First-principles data

We ran DFT-r2SCAN on CuP in Cmcm and found that its mean atomic volume is 14.9 Å^3/atom.
We ran DFT-r2SCAN on Au2Ga2Sn in P-3m1 and found that its mean atomic volume is 20.9 Å^3/atom.
We ran MACE-MPA-0 (machine-learned potential) on TaMoCo6 in P4/mmm and found that its mean atomic volume is 11.9 Å^3/atom.
In the lab, TiFe2Ga (Fm-3m) shows a volume of 12.54 Å³/atom (diffraction). When TiFe2Ga in Fm-3m is calculated with DFT-r2SCAN, the mean atomic volume is 12.1 Å^3/atom.
We ran HSE06+D3 on CdAt2 in P42/nmc and found that its mean atomic volume is 45.3 Å^3/atom.
When TiGa in P4/mmm is calculated with OFR2, the mean atomic volume is 16.7 Å^3/atom.
When LiSrP in P63/mmc is calculated with DFT (LDA), the mean atomic volume is 20.9 Å^3/atom.
We ran MACE-MPA-0 (machine-learned potential) on Na2CdGeS4 in I-42m and found that its mean atomic volume is 22.1 Å^3/atom.
In experiments on PdSn2 (I41/acd), the volume is 21.37 Å³/atom (diffraction). When PdSn2 in Pnnm is calculated with DFT (LDA), the mean atomic volume is 21.8 Å^3/atom.
When Y6AlGaCN in F-43m is calculated with MS-B86bl, the mean atomic volume is 22.5 Å^3/atom.
Experiment gives KYS2 (R-3m) a volume of 25.54 Å³/atom (293 K, diffraction). When KYS2 in P-3m1 is calculated with DFT-r2SCAN, the mean atomic volume is 26.3 Å^3/atom.
We ran GFN1-xTB (tight binding) on Al2Ga2NAs3 in Pmm2 and found that its mean atomic volume is 19.6 Å^3/atom.
When La2Au3Si in Pmm2 is calculated with DFT-PBEsol, the mean atomic volume is 22.8 Å^3/atom.
We ran PET-OMat-S (machine-learned potential) on NaLiAu2Pb2Te4 in P2 and found that its mean atomic volume is 31.6 Å^3/atom.
When Mg3Hg3S4Se2 in P4mm is calculated with DFT-r2SCAN, the mean atomic volume is 20.5 Å^3/atom.
Experimentally, unstrained GaTe (C2/m) has a volume of 29.94 Å³/atom (diffraction). We ran HSE06+D3 on β-gallium telluride (+1.2% uniaxial strain parallel to [1-100]) and found that its mean atomic volume is 31.2 Å^3/atom.
We ran r²SCAN+D3(BJ) on HfZr2S3Se3 in P3m1 and found that its mean atomic volume is 24.0 Å^3/atom.
We ran AM05 on Zr2AuZn in P4/mmm and found that its mean atomic volume is 18.3 Å^3/atom.
When MgScInSi in Pmmm is calculated with DFT-r2SCAN, the mean atomic volume is 19.5 Å^3/atom.
In the lab, unstrained SnCu (P63/mmc) shows a volume of 19.33 Å³/atom (diffraction). We ran r²SCAN+SOC on NiAs-type SnCu in P63/mmc (+2% biaxial strain in the (0001) plane) and found that its mean atomic volume is 19.1 Å^3/atom.
We ran DFT-PBEsol on CaH4Se2Br2 in C2/m and found that its mean atomic volume is 21.9 Å^3/atom.
We ran rev-vdW-DF2 on In2GaAlSb4 in I-4 and found that its mean atomic volume is 33.2 Å^3/atom.
We ran PET-OMat-S (machine-learned potential) on CdHfN2 in R-3m ((0001) in-plane biaxial strain of -0.8%) and found that its mean atomic volume is 12.7 Å^3/atom.
We ran DFT-r2SCAN on La2Pd4Pt3AuAg2 in Pm and found that its mean atomic volume is 18.7 Å^3/atom.
When Sn2GePb5 in Pm ((001) in-plane biaxial strain of +4.5%) is calculated with DFT-PBEsol, the mean atomic volume is 39.2 Å^3/atom.
We ran PET-MAD-S 1.6 (machine-learned potential) on HfVN2 in P-6 and found that its mean atomic volume is 10.2 Å^3/atom.
We ran DFT-PBEsol on Pd8Te in I4/mmm (+1% uniaxial strain parallel to [001]) and found that its mean atomic volume is 15.2 Å^3/atom.
We ran DFT-r2SCAN on Ga5NP3As in Imm2 and found that its mean atomic volume is 18.6 Å^3/atom.
We ran DFT-PBEsol on In3Ga2As4Sb in R3m and found that its mean atomic volume is 27.2 Å^3/atom.
As measured, BP (F-43m) has a volume of 11.68 Å³/atom (diffraction). We ran GFN1-xTB (tight binding) on rock-salt boron phosphide and found that its mean atomic volume is 10.6 Å^3/atom.
We ran BEEF-vdW on RbIn4 in I4/mmm and found that its mean atomic volume is 34.9 Å^3/atom.
We ran DFT-PBEsol on CdZnSi2As4 in I-4 ((100) in-plane biaxial strain of +2%) and found that its mean atomic volume is 22.9 Å^3/atom.